Calculated properties

Within HSE06, tetragonal Y2ZrP3 [I4/mmm] (+1% biaxial strain in the (001) plane) is found to have a minimum optical phonon frequency ω_min at the Γ point (imaginary modes negative) of 106.2 cm⁻¹.
Within mBEEF, rhombohedral In3Al4P7 [R3m] is found to have a calculated band-gap energy of 1.92 eV.
tetragonal RuAl5 [I4/mcm] was studied in r2SCAN, where its enthalpy of formation equals -0.35 eV per atom.
Within r2SCAN, Ca2La2IrRu3Sn4 [Fmm2] is found to have an enthalpy of formation of -0.57 eV per atom.
LiNbO2 [P63/mmc] (+3% uniaxial strain along [11-20]) was studied in HSE06, where its calculated smallest direct gap equals 2.064 eV.
LaTi2Ga2 [I4/mmm] was studied in PBEsol, where its DOS within ~0.2 eV of EF equals 1.149 states/eV per atom, its electron spin polarization in an energy window around EF equals 7.52 %, its largest local spin magnetic moment μ_spin equals 0.569 Bohr magnetons, its direction-averaged Drude plasma frequency equals 3.678 eV, its ωp (basal plane) equals 3.229 eV and its intraband plasma frequency ωp (E ∥ c) equals 4.441 eV.
Within HSE06, Cd3ZnTe3S [Pmm2] (+2% uniaxial strain along [001], other dimensions held) is found to have a minimum optical phonon frequency ω_min at the Γ point (imaginary modes negative) of 35.65 cm⁻¹.
tetragonal Zr3AuZn2 [P4mm] was studied in r2SCAN, where its volume per atom equals 19.1 Å^3/atom.
Within r2SCAN, triclinic MgHgSn2As3P [P1] (+0.75% biaxial strain in the (001) plane) is found to have a minimum optical phonon frequency ω_min at the Γ point (imaginary modes negative) of 40.59 cm⁻¹.
Within HSE06, orthorhombic BeZnS2 [Pmc21] is found to have a calculated band-gap energy of 4.36 eV.
Within PBEsol, cubic TiSiO4 [F-43m] is found to have an enthalpy of formation of -2.95 eV per atom.
tetragonal LaPdZnGe2 [I-4m2] was studied in r2SCAN, where its unit-cell parameter a equals 4.266 Å, its cell parameter along the c axis equals 10.63 Å, its calculated density equals 7.829 g cm⁻³, its ⟨dNN⟩ equals 2.683 Å, its shortest center-to-vertex distance in the La coordination polyhedron equals 3.269 Å and its longest La–neighbour distance in the first coordination sphere equals 3.407 Å.
HfSiO4 [I41md] was studied in PBEsol, where its volume per atom equals 10.1 Å^3/atom. As measured, HfSiO4 (I41/amd) has a volume of 10.73 Å³/atom (diffraction).
Within LDA, orthorhombic CrIrTe [Cmcm] is found to have a DOS within ~0.2 eV of EF of 0.398 states/eV per atom.
tetragonal ordered Mg0.5Hg0.5Se [P-4m2] (+3.6% biaxial strain in the (001) plane) was studied in r2SCAN, where its minimum optical phonon frequency ω_min at the Γ point (imaginary modes negative) equals 43.00 cm⁻¹, its average κL at room temperature equals 1.903 W/m-K, its lattice contribution to the thermal conductivity normal to the c axis at room temperature equals 2.166 W/m-K, its lattice thermal conductivity in the c direction at room temperature equals 1.377 W/m-K and its average κL at room temperature (isotopically pure) equals 1.921 W/m-K.
tetragonal Zn3MoN4 [I-42m] was studied in HISS (remark: doubtful), where its conduction-band effective mass equals 0.67 m_0.
InTi2C [R3m] (on the lattice of MgTi2C) was studied in r2SCAN, where its ⟨dNN⟩ equals 2.360 Å and its average distance from the In site to its 12 nearest neighbors equals 3.121 Å.
hexagonal Cu2Ge [P-62m] was studied in r2SCAN, where its e-ph resistivity at room temperature (I ∥ ab) equals 17.15 micro-ohm cm, its c-axis ρe-ph at room temperature equals 15.58 micro-ohm cm, its electron-phonon coupling strength λ equals 0.494 and its conduction-electron mean free path at room temperature equals 8.289 nm.
tetragonal AgGaO2 [I-42d] (+2.4% uniaxial strain along [110]) was studied in SevenNet-0 (machine-learned potential), where its total energy per atom referenced to zero strain equals 1.673 meV atom⁻¹ and its uniaxial normal stress (compression negative) equals 1.572 GPa.
tetragonal CaIr2SiSn [I4mm] was studied in r2SCAN (remark: without LO-TO splitting), where its highest-frequency Γ mode without LO–TO splitting equals 385 cm⁻¹.
Within PBEsol, orthorhombic Y2PtAu [Amm2] is found to have a minimum optical phonon frequency ω_min at the Γ point (imaginary modes negative) of 73.05 cm⁻¹, an electron-phonon coupling strength λ of 0.291 and a conduction-electron mean free path at room temperature of 8.582 nm.
Within r2SCAN, MgHg3S2Te2 [Pm] (+0.8% biaxial strain in the (001) plane) is found to have a minimum optical phonon frequency ω_min at the Γ point (imaginary modes negative) of 11.71 cm⁻¹.
Within PBEsol, trigonal CaCoPtO6 [P312] is found to have an enthalpy of formation of -1.23 eV per atom.
Within r2SCAN, cubic In4BiP3 [P-43m] is found to have a K0 of 57 GPa.